Simulation summary

Crystal, Space group, System, experimental value, Functional, Result
AlZnRh2, "P4/mmm, tetragonal", -, -, AM05, formation enthalpy -0.78 eV per atom
ZnMg5S2Te4, "P3m1, trigonal", "biaxial ε∥ = -1.2%, (0001) plane", -, HSE06, calculated band gap 2.44 eV
MgAu2O4, I41/a, -, -, HISS+SOC, conduction-band effective mass 5.50 m_e
Y2S, "P63mc, hexagonal", -, -, rMS-RPBEl, formation enthalpy -1.31 eV per atom
Ti5S4, "I4/m, tetragonal", -, -, PET-OMat-S (machine-learned potential), average volume per atom 16.6 Å3/atom
TaInSr2O6, "C2/m, monoclinic", -, "TaInSr2O6 (P21/c): band gap = 3.84 eV (powder, diffuse reflectance)", TPSSh, calculated band gap 5.11 eV
MgYLa2, "Pmmm, orthorhombic", -, -, MS0, formation enthalpy 0.00 eV per atom
CuNCO, "P21/m, monoclinic", -, -, r2SCAN+D3(BJ), average nearest-neighbor distance at the 2-coordinate Cu site 1.856 Å
MgNaRbO2, "C2/c, monoclinic", at 15 gigapascals, -, PBEsol, average volume per atom 13.2 Å3/atom
Sn3NbS8, "P-3m1, trigonal", -, -, r2SCAN+D3(BJ), formation enthalpy -0.70 eV per atom
DyRu2P2, I4/mmm, -, -, PBEsol+SOC, electronic density of states near the Fermi level (within about 0.2 eV) 1.161 states/eV per atom; maximum site-projected spin moment 4.520 μB; magnitude of the largest atomic orbital magnetic moment 2.672 μB
MoPt, Pmma, -, -, HSE06, formation enthalpy -0.38 eV per atom